Computed values

Hg3Zn (Pm-3m); TPSS; cell volume per atom 22 A^3/atom
tetragonal SnO; rev-vdW-DF2; cell volume per atom 18 A^3/atom [expt.: volume = 18.13 Å³/atom (296 K, diffraction)]
Heusler TaRu2Al; optB88-vdW; bulk modulus B0 243 GPa
GdFe4Al8 (I4/mmm), -0.8% (001) biaxial strain; DFT-r2SCAN; electronic DOS in a window of about ±0.4 eV centered on the Fermi energy 0.482 states/eV per atom; spin polarisation near the Fermi level -38.71 %; max. atomic spin moment ms 6.965 Bohr magnetons
Na3SbS3 (R3c); DFT-PBEsol; hole eff. mass (directional harmonic avg.) 1.136 m0
ottemannite Sn2S3, +1% (010) biaxial strain; DFT-r2SCAN; computed band gap 0.8 eV [expt.: unstrained Sn2S3 (Pnma): band gap = 1.1 eV (single crystal, XPS and inverse photoemission)]
rock-salt HfN (Fm-3m), -1.5% biaxial strain in the (001) plane, other dimensions held; DFT-PBEsol; minimum optical phonon frequency ω_min at the Γ point (imaginary modes negative) 510.1 1/cm
Th2InH4 (I4/mcm), fixed Th2AlH4 cell; DFT-PBEsol; elastic stiffness c33 236.6 GPa; elastic stiffness c44 72.53 GPa; Poisson's ratio (Hill) 0.255; longitudinal sound speed in the polycrystalline material 4.558 km s⁻¹; speed of sound (shear waves, polycrystal) 2.614 km s⁻¹; Debye temperature from elastic constants 366.3 K